Calculated properties

* ordered Hf0.5Zr0.5O2(1 1 0) (I4_1/a, tetragonal), 7.1 Å film: HSE03 ionization potential 6.69 eV
* sodium metatantalate (R3c, rhombohedral): DFT-PBE volume 12.2 Å³ per atom [expt.: NaTaO3 (Pnma): volume = 12.54 Å³/atom (diffraction)]
* Cr2AsPS8, free-standing 2D crystal: LAK electron affinity 5.24 eV
* cupric telluride, Sb_Te in a sheet, 1 in 16: r2SCAN+D4 density of states within about 0.4 eV of the Fermi level 0.338 states/eV per atom
* PdPt3 (Pm-3m), (111) surface, 6.9 Å film: DFT (LDA) (remark: doubtful: it includes the strain energy of another functional's geometry) surface energy 2.14 J/m²
* Li2AgAl(1 1 0) (F-43m, cubic), 8.8 Å film: PBE+D4 work function 3.90 eV
* LiAsSe2(1 1 0) (C2/m, monoclinic), 16.3 Å film: DFT-PBEsol electron affinity 4.78 eV
* ordered Hf0.5Zr0.5Mo2 (F-43m, cubic), Ta_Zr, 1 in 4: optB88-vdW density of states within about 0.4 eV of the Fermi level 0.614 states/eV per atom